First-principles data

## chalcopyrite silver gallium disulfide, +1.5% uniaxial strain along [001]
r2SCAN results
volume: 22 Å³/atom
experiment: unstrained AgGaS2 (I-42d): volume 21.30 Å³/atom (diffraction)

## tetragonal W₂Pt₃ (I4/mmm, tetragonal), on the lattice of Cr2Pt3
PBEsol results
lowest optical phonon at the zone centre (negative if imaginary): 93.17 cm⁻¹

## tetragonal Pb₅S₂Se₃ (I4/mmm, tetragonal)
PBEsol results
shear modulus (Hill average): 31.04 GPa
Young's modulus (Hill average): 78.60 GPa
elastic constant C11: 95.62 GPa
elastic constant C12: 58.70 GPa
elastic constant C13: 13.25 GPa

## cubic Lu₂AgSn (Fm3̄m, cubic), on the lattice of Y2AgSn
PBEsol results
phonon-limited resistivity at 300 K: 73 μΩ cm

## cubic LaSeCl (F4̄3m, cubic)
evGW@r2SCAN results
extinction coefficient at 589 nm: 0.000

## orthorhombic Rb₃Li₂I₅ (Immm, orthorhombic)
SevenNet-l3i5+D3(BJ) (machine-learned potential) results
volume: 37 Å³/atom

## monoclinic Rb₂TlInO₄ (P2/m, monoclinic), +2% biaxial strain in the (010) plane
r2SCAN+D3(BJ)-ATM results
theoretical smallest direct gap: 1.757 eV

## TiTaAgAl (Pmmm), on the lattice of TiTaRuAl
r2SCAN results
density of states within about 0.2 eV of the Fermi level: 0.887 states/eV per atom
mean Fermi velocity: 4.218 10⁵ m/s
Drude plasma energy (mean over directions): 5.849 eV
resistivity times mean free path, ρλ (mean over directions): 7.101 10⁻¹⁶ Ω m²